Calculations on Sr2GeTe4 (P2_1/m) with HSE06 yield a calculated smallest direct gap of 1.079 eV. With HSE06, we obtain for Ti2SnHfS8 (P3m1) a calculated smallest direct gap of 1.313 eV and a hole mass (harmonic mean over directions) of 0.982 m_e. With HSE06, we obtain for Mg3BN3 (magnesium boronitride) (P4/mmm) ((001)-plane biaxial strain: +1%) a volume of 10.8 Å³ per atom. As measured, unstrained Mg3BN3 (P63/mmc) has a volume of 12.46 Å³/atom (diffraction). Calculations on tungstenite (tungsten(IV) sulfide) (P6_3/mmc) with rev-vdW-DF2 yield an elastic constant C33 of 52.15 GPa, an elastic constant C44 of 17.42 GPa and a Poisson's ratio (Hill average) of 0.206. Calculations on GaInPAs (I-4m2) with r2SCAN yield an energy relative to the Pmm2 order of 10.41 meV/atom. Calculations on C12H8O2S (C2/c) with GAM yield a hole mass (harmonic mean over directions) of 3.282 m_e. With GW (G0W0@HSE06), we obtain for Pb2ZrSnO6 (P4/mmm) a calculated smallest direct gap of 3.561 eV and a median energy of the optical transitions of 7.289 eV. Calculations on CuSi (Immm) with r²SCAN+rVV10 yield a volume of 13.7 Å³ per atom.